K2LiTe3 (space group Cmcm)
functional: PBEsol
formation enthalpy: -0.74 eV/atom

CaH2 (space group Fm-3m), at 16 GPa
functional: PBE+D3(BJ)
cell volume per atom: 10.2 Å³ per atom
experiment: CaH2 (Pnma) at ambient pressure: volume 11.98 Å³/atom (diffraction)